First-principles data

[r2SCAN] TiNbO2 (R-3m): formation energy per atom = -2.5 eV atom⁻¹
[r2SCAN] ZrTaB4 (Immm): formation energy per atom = -0.9 eV atom⁻¹
[r2SCAN] orthorhombic-I ZrO2 (Pbca): formation energy per atom = -3.7 eV atom⁻¹ [expt.: ZrO2 (monoclinic, P21/c): formation enthalpy -261.5 kcal/mol (298 K)]
[r²SCAN+rVV10] HgP2 (Pna21): formation energy per atom = 0.0 eV atom⁻¹
[r2SCAN] RuOsGa2Al2 (P4mm): formation energy per atom = -0.5 eV atom⁻¹
[vdW-DF3-opt2] CsCaInS3 (Cmcm): formation energy per atom = -1.4 eV atom⁻¹
[r2SCAN] Mn6Al9Si (P4/mmm): formation energy per atom = -0.2 eV atom⁻¹
[r2SCAN] TiW3N6 (P63/mcm): formation energy per atom = -0.7 eV atom⁻¹
[r²SCAN+rVV10] K4Al4Sn19 (I-43m): formation energy per atom = -0.2 eV atom⁻¹
[r2SCAN] PtAlO4 (I41md): formation energy per atom = -1.7 eV atom⁻¹
[vdW-DF3-opt2] Ta3S4 (P63/m): formation energy per atom = -1.1 eV atom⁻¹
[HSE06] zircon-type HfSiO4: formation energy per atom = -3.3 eV atom⁻¹ [expt.: formation enthalpy -2050 kJ/mol (powder, 298 K, drop solution calorimetry)]
[HSE06] Pb3ZnO4 (P213): formation energy per atom = -1.1 eV atom⁻¹
[PBE0] RbTlEr4Ta2W4O24 (P-1): formation energy per atom = -2.8 eV atom⁻¹
[r²SCAN+rVV10] CdTe4 (P3121): formation energy per atom = -0.2 eV atom⁻¹
[r²SCAN+U] wolframite-type MnMoO4: formation energy per atom = -2.1 eV atom⁻¹ [expt.: MnMoO4 (monoclinic, C2/m): formation enthalpy -1191.6 kJ/mol (298 K)]